With the Bethe-Salpeter equation for an X-ray absorption spectrum (on r²SCAN's bands), we obtain for Ba3SrCa2W2O12 (Pm) (remark: at one of O's 8 sites) a BSE-calculated cross-section σ at the first peak of the oxygen K-edge NEXAFS spectrum of 1.68 Mb.

Calculations on LaCuSi (P63/mmc) with DFT (r2SCAN) yield a photon-energy span of the hyperbolic band of 0.00 eV, a C*ab of 4, a perceptual lightness L* of 70, a CIELAB a* of 4, a CIELAB b* of 0.0 and a plasma energy (minimum over polarisation directions) of 1.40 eV.

With r²SCAN+rVV10, we obtain for Nd₅Sb₃ (P6₃/mcm) a G-modulus of 36 GPa and a Young's modulus E of 92 GPa.

With HSE06+D3, we obtain for InSnTe (R3̄m) (temperature: 300) a phonon thermal conductivity in the direction of highest conductivity at 300 K from HSE06 Boltzmann transport calculations of 6.34 W/mK, a directionally averaged lattice thermal conductivity κL of the isotopically pure crystal at 300 K from the HSE06 phonon BTE of 4.87 W/mK, a Γ_4ph/Γ_total of heat-carrying modes (300 K, BTE, HSE06) of 14.5 %, a thermal-conductivity-weighted median phonon mean free path at 300 K from HSE06 BTE calculations of 67.7 nm, a κL along a at 300 K (HSE06, BTE) of 6.34 W/mK and a lattice contribution to the thermal conductivity along b at 300 K (Boltzmann transport, HSE06 hybrid functional) of 6.34 W/mK.

With hybrid DFT (HSE06), we obtain for CuHg₂BS₄ (I4̄) a cell volume per atom of 19.3 Å3/atom.

With DFT (r2SCAN), we obtain for CuIn₂Se₄ (I4̄) a lowest principal value of ρe-ph at 300 K from r2SCAN with any correction for spin-orbit interaction of 65.91 μΩ·cm.

With DFT (r2SCAN), we obtain for stannite CuZn₂GaSe₄ a r2SCAN phonon thermal conductivity in the a direction at 300 K from Boltzmann transport theory of 9.17 W/mK, a lattice thermal conductivity along the b axis at 300 K (BTE, r2SCAN) of 9.17 W/mK, a lattice thermal conductivity along the c axis at 300 K (BTE, r2SCAN) of 9.94 W/mK, a phonon mean free path at 50% cumulative lattice thermal conductivity at 300 K (BTE, r2SCAN) of 149.7 nm, an average LTC at 300 K excluding isotope scattering, from r2SCAN Boltzmann transport calculations of 9.59 W/mK and a τ_4ph⁻¹/τ_tot⁻¹ for heat-carrying modes (r2SCAN-BTE, T = 300 K) of 13.0 %.

Calculations on MgHg4Te5 (I-4m2) with r²SCAN+rVV10 yield a cell volume per atom of 34.5 Å3/atom.

In experiments on Sb2AsS2 (C2/m), the volume is 24.04 Å³/atom (diffraction). With r²SCAN+rVV10, we obtain for Sb₂AsS₂ (C2/m) a cell volume per atom of 24.6 Å3/atom.

Calculations on the (201) surface of Y₃ZrN₄ (Cmmm) with DFT (r2SCAN) yield a vacuum work function of 1.83 eV.

Calculations on the (211) surface of Li₂MnSiS₄ (I4̄) with DFT (r2SCAN) yield a specific surface energy of 0.63 J m⁻².

With DFT (r2SCAN), we obtain for ZnBeSe₂ (I4̄2d) a bulk modulus K of 72 GPa.

With DFT (r2SCAN), we obtain for the (011) surface of CuCdAlS3 (C2221) a specific surface energy of 0.56 J m⁻².

With DFT (r2SCAN), we obtain for CaSi₂O₅ (Pbam) a computed lowest direct bandgap of 6.19 eV.

With r²SCAN+U, we obtain for NiP4O11 (P21/c) a ΔHf of -2.23 eV atom⁻¹.

Calculations on CdIn2Pb3 (Cmmm) with Meep, on r²SCAN yield a wire-grid polarisation extinction ratio for 248 nm light of 14.3 dB and a wire grid polarizer transmission (248 nm) of 49 %.

With DFT (r2SCAN), we obtain for Ba₃Ir₂O₉ (R3̄m) a calculated density of 7.98 g/cm^3, a formation energy with respect to competing phases of 10 meV/atom and a cohesive energy of 5.18 eV atom⁻¹.

Calculations on cubic AlP (temperature: 300, mass of: Al, mass: 204.4) with Boltzmann equation in r²SCAN, with Al's mass set to 204.4 yield a relative coherence contribution to the lattice thermal conductivity at 300 K (BTE, r2SCAN, one element's mass changed) of 0.00 %, a Γ_4ph/Γ_total of heat-carrying phonons at 300 K (r2SCAN, BTE, mass of one element changed) of 23.0 %, a κ-weighted median phonon MFP at 300 K with mass substitution on one element (Boltzmann transport, r2SCAN meta-GGA) of 902.0 nm, an a-axis lattice thermal conductivity κ_lat at 300 K with mass substitution on one element (r2SCAN, phonon BTE) of 121.97 W/mK, a b-axis lattice thermal conductivity at 300 K (BTE, r2SCAN) with the atomic mass of one element changed of 121.97 W/mK and a r²SCAN Boltzmann transport lattice thermal conductivity κ_lat along c at 300 K with an artificial mass for one element of 121.97 W/mK.

Calculations on Ag2Ta4O11 (R-3c) with DFT (r2SCAN) yield a cell volume per atom of 12.1 Å3/atom.

With DFT (r2SCAN), we obtain for Zn₃Mo₂O₉ (P2₁/m) a calculated density of 4.31 g/cm^3, a formation energy with respect to competing phases of 8 meV/atom and a cohesive energy of 4.87 eV atom⁻¹.

Calculations on CaNiSn₂ (Cmcm) with DFT (r2SCAN) yield an ω_max(Γ) without LO-TO splitting of 244 1/cm, a lowest optic-mode frequency ω_opt,min of 39 1/cm and a root-mean-square vibrational frequency of 143.8 1/cm.

With Boltzmann equation in r²SCAN+U, we obtain for pyrophanite (MnTiO₃) (R3̄) (remark: without scattering by spins) a lattice thermal conductivity anisotropy κ_max/κ_min at 300 K (r2SCAN+U, BTE) of 1.17, a lattice thermal conductivity along the least conductive direction at 300 K (BTE, r2SCAN+U) of 7.48 W/mK and an average lattice thermal conductivity at 300 K (r2SCAN+U) of 8.34 W/mK.

With r²SCAN+rVV10, we obtain for SrSn3S4 (Pm-3m) a ΔHf of -0.94 eV atom⁻¹.

With DFT (r2SCAN), we obtain for ordered MgSe₀.₇₅S₀.₂₅ (R3m) a r2SCAN phonon thermal conductivity in the a direction at 300 K from Boltzmann transport theory of 18.98 W/mK, a lattice thermal conductivity along the b axis at 300 K (BTE, r2SCAN) of 18.98 W/mK, a lattice thermal conductivity along the c axis at 300 K (BTE, r2SCAN) of 12.90 W/mK, a phonon mean free path at 50% cumulative lattice thermal conductivity at 300 K (BTE, r2SCAN) of 76.6 nm, an average LTC at 300 K excluding isotope scattering, from r2SCAN Boltzmann transport calculations of 18.22 W/mK and a τ_4ph⁻¹/τ_tot⁻¹ for heat-carrying modes (r2SCAN-BTE, T = 300 K) of 13.7 %.

Calculations on SmCuO₂ (R3̄m) with r²SCAN+U+rVV10 yield a calculated density of 6.24 g/cm^3 and a formation energy with respect to competing phases of 48 meV/atom.

With DFT (r2SCAN), we obtain for InSn₂Te₃ (P3̄m1) a current spin polarisation (positive for majority spin) of 0.00 %, a lowest intraband plasma frequency over all polarization directions of 3.60 eV, a maximum directional plasma frequency ωp,max of 4.14 eV, a ρ0λ of 26.6 10⁻¹⁶ Ω m², a minimum ρλ over the transport axes of 23.6 10⁻¹⁶ Ω m² and a worst-axis ρλ product of 28.3 10⁻¹⁶ Ω m².

Calculations on BiMnO₃ (Pnma) with r²SCAN+rVV10 yield a ratio of the two largest principal plasma energies (smaller/larger) of 0.95, a flat-surface solar absorptance of 74 %, a light transmittance τv of a layer of thickness 10 nm under daylight illumination of 80 %, a −ε′/ε″ (633 nm) of 0.00, a reflectivity at 633 nm of 16 % and a ΔR between polarizations at 633 nm of 4 points.

Calculations on Hf4NiAs (I422) (gap: HSE06) with an index that was given by hand (remark: with an index that was given by hand) yield a mask-induced best-focus difference between two pitches of 7.0 nm, an absorber thickness for OD = 3 at λ = 193 nm of 76 nm, a contrast for dense lines and spaces on the mask of 97.1 %, a film refractive index at 193 nm of 1.52 and a thin-film extinction coefficient (k) at λ = 193 nm of 1.42.

With DFT (r2SCAN), we obtain for Ta₂Ni₃Si (P6₃/mmc) a G-modulus of 131 GPa and a Young's modulus E of 333 GPa.

Calculations on Sr₃Zn₄Al₂ (C2/m) with DFT (r2SCAN) yield a bulk modulus K of 39 GPa.

With r²SCAN+rVV10, we obtain for BaZnOS (Cmcm) a ΔHf of -2.10 eV atom⁻¹.

Calculations on the (150) surface of SmMnSi₂ (Cmcm) with DFT (r2SCAN) yield a specific surface energy of 1.18 J m⁻².